compound	symmetry	case	experiment	method	atomic volume [Å³/atom]
CaAg2Ga3 intermetallic	P6/mmm, No. 191	-	-	TM	18.7
NbIrGa intermetallic	P-62m, No. 189	-	-	GGA-PBEsol	15.2
ordered Sc0.5In0.25Ga0.25N	R3m, No. 160	+2.4% strain applied along the [0001] axis	-	r²SCAN	11.4
rhombohedral graphite (C)	R-3m, No. 166	2 GPa	C (R-3m) at ambient pressure: volume = 8.74 Å³/atom (diffraction)	r2SCAN+rVV10	8.3
ordered Cd0.25Hg0.5Zn0.25Te	R3m, No. 160	-	-	DFT-LDA	32.2
ScInSSe	R3m, No. 160	-	-	r²SCAN	24.5
Hf4Ga2CN	P-3m1	-	-	r²SCAN	15.8
MgIn2Se2Te2	P1	-	-	r2SCAN+D4	31.9
Al3P2As	Imm2, No. 44	under biaxial strain of +1% in the (100) plane	-	mBEEF	21.5
Sc2PdGa3 intermetallic	P3m1, No. 156	-	-	HISS	18.0
BaFeRhP2	I-4m2	-	-	rVV10	19.4
Zn2STe	P-4m2	-1.6% uniaxial strain along [001]	-	Stillinger-Weber (force field)	24.1
CuY3N2S2	P-4m2, No. 115	-	-	LAK	21.1
AuAg2	C2/m	-	-	MACE-MPA-0 (machine-learned potential)	18.0
TaRh2Al intermetallic	Fm-3m, No. 225	-	-	WC	14.9
NiAl3 intermetallic	Pmmm, No. 47	-	-	SCAN	13.7